First-principles data

When tetragonal BaTa6Re4As4 (P4/mmm) is calculated with r²SCAN+rVV10, the heat of formation is -0.5 eV/atom. When hexagonal titanium diboride is calculated with DFT-r2SCAN, the heat of formation is -1.1 eV/atom. When it is measured, the formation enthalpy is -294.1 kJ/mol (298 K, calorimetry). We ran DFT-r2SCAN on tetragonal HfTaSiBO8 (I-4m2) and found that its heat of formation is -3.1 eV/atom. When orthorhombic KPtGaSe4 (Pnma) is calculated with r²SCAN+rVV10, the heat of formation is -0.7 eV/atom.